monoclinic Cu5Na3O4 (No. 8) (on the lattice of In3Cu5O4) was studied in PBEsol, where its ⟨d_NN⟩ equals 1.980 Å and its mean first-shell distance at the Na site equals 2.393 Å.
Within PBEsol, orthorhombic ordered CsPbBr2.5I0.5 (No. 65) (+0.8% biaxial strain in the (010) plane) is found to have a mean atomic volume of 42.5 Å³/atom.
Within PET-OMat-S (machine-learned potential), hexagonal PtSrSb (No. 187) (+0.75% biaxial strain in the (0001) plane) is found to have a lowest q = 0 optical phonon frequency ν_opt (minus sign if imaginary) of 48.01 cm^-1.
Within r2SCAN+rVV10, CdI2-type hafnium ditelluride is found to have an electronic density of states near the Fermi level (within about 0.2 eV) of 0.161 states/eV per atom and a ⟨v_F⟩ of 3.637 10⁵ m/s.
rhombohedral Mn17Sr2C3 (No. 166) was studied in PBE, where its maximum local spin moment equals 2.030 μ_B.
tetragonal ordered Zr0.5Ti0.5Se2 (No. 115) was studied in PBEsol, where its mean atomic volume equals 22.0 Å³/atom. In experiments on Zr0.5Ti0.5Se2 (P2/m), the volume is 23.13 Å³/atom (diffraction).
trigonal Ge2Ga2Se5 (No. 164) was studied in PBE+rVV10L (remark: doubtful: it includes the strain energy of another functional's geometry), where its formation energy per atom equals -0.35 eV per atom.
Within PBE+D3, cubic perovskite lithium barium hydride is found to have a ν (Hill average) of 0.111, a longitudinal sound speed in the polycrystalline material of 4.877 km s⁻¹, a transverse sound velocity v_t of the polycrystalline aggregate of 3.226 km s⁻¹ and a Debye temperature from elastic wave velocities of 453.1 K.
rhombohedral Cu3AgO2 (No. 166) was studied in MACE-MPA-0 (machine-learned potential), where its mean atomic volume equals 14.5 Å³/atom.
monoclinic ordered Si0.5Sn0.5 (No. 8) (-2% biaxial strain in the (010) plane) was studied in PBEsol, where its longest Si–neighbour distance in the first coordination sphere equals 2.649 Å and its strain along the (010) plane normal equals 1.444 %.
Within PBEsol, hexagonal NbP (niobium phosphide) (No. 187) is found to have an electronic density of states near the Fermi level (within about 0.2 eV) of 0.252 states/eV per atom and a ⟨v_F⟩ of 3.161 10⁵ m/s.
full-Heusler Ga2IrLi was studied in LDA, where its elastic constant C44 equals 91.12 GPa and its ν (Hill average) equals 0.376.
Within PBE, rhombohedral ordered Sc0.4In0.2Al0.4N (No. 166) (-2.4% biaxial strain in the (11-20) plane) (remark: doubtful) is found to have a conduction-band effective mass of 0.42 mₑ.
orthorhombic Si3Ge2Sn (No. 44) (-1.2% biaxial strain in the (001) plane) was studied in r2SCAN, where its longest Sn–neighbour distance in the first coordination sphere equals 2.582 Å and its strain along the (001) plane normal equals 0.899 %.
Within PBEsol, trigonal MnPdFe2 (No. 156) (remark: not the ground state; doubtful) is found to have an electronic density of states near the Fermi level (within about 0.2 eV) of 1.207 states/eV per atom, a ⟨v_F⟩ of 2.723 10⁵ m/s, a degree of spin polarisation around E_F of -10.03 % and a maximum local spin moment of 2.247 μ_B.
trigonal ordered Cd0.5Zn0.5Se (No. 156) was studied in PBEsol (remark: doubtful), where its average ε_∞ equals 8.007 and its long-wavelength refractive index n_∞ averaged over polarisation directions equals 2.830.